When Zn3Ta2O8 (C2/c) is measured, the band gap is 4.5 eV (powder, UV-Vis diffuse reflectance). HSE06 hybrid DFT predicts that Zn3Ta2O8 [C2/c] has a calculated smallest direct gap of 5.40 eV, a calculated E_gap with SO coupling of 5.40 eV, a crystal density of 7.09 g/cc and an energy relative to the most stable decomposition products of -14 meV/atom.

RPBE predicts that Hf3Si3As2Te(001) [C2/m] (remark: on (001), O next to Hf, H to As) has an E_a(H2O(g) dissociative adsorption, RPBE) of 0.97 eV, a RPBE energy of the H2O dissociation transition state relative to the gas-phase molecule and clean surface of 0.97 eV and a final-state energy E_FS for H2O dissociation (adjacent fragments, RPBE) of 0.56 eV.

r2SCAN meta-GGA predicts that LuSb3O9 [P21/m] has a shear modulus of elasticity of 92 GPa and a modulus of elasticity in tension of 231 GPa.

r2SCAN meta-GGA gives Ba3DyRu2O9 [P63/mmc] a shear modulus of elasticity of 56 GPa and a modulus of elasticity in tension of 148 GPa.

r2SCAN+U gives Hf2TiO6(110) [Pbcn] a surface energy γ of 1.42 J/m2.

r2SCAN meta-GGA gives ScGaTe3 [Pnma] a formation energy per atom of -0.94 eV/atom.

r2SCAN meta-GGA gives Hf2ZrC2OF [R3m] a net spin moment of 0.00 μ_B/atom.

r2SCAN meta-GGA gives TmCo4Sn6 [I-42m] a crystal density of 9.04 g/cc, an energy relative to the most stable decomposition products of 42 meV/atom and a N(E_F) of 0.44 per eV per atom.

r2SCAN+rVV10 predicts that CsCdZn3Ga3Al2Te3Se9(010) [P1] has a surface energy γ of 0.55 J/m2.

derived from HSE06, and from the study of self-trapping (r2SCAN+rVV10, with the carrier's self-interaction removed), with any spin-orbit correction predicts that Na3Li(C2O4)2 [P-1] has a calculated bandgap with any SOC correction, minus the depth of the hole polaron level of 1.54 eV.

r2SCAN meta-GGA predicts that Pd5AgAu3In [P4/mmm] has a calculated bandgap energy of 0.00 eV.

r2SCAN meta-GGA predicts that Mg3Ni4P4(011) [Immm] (NM calculation) has an electron work function of 4.28 eV.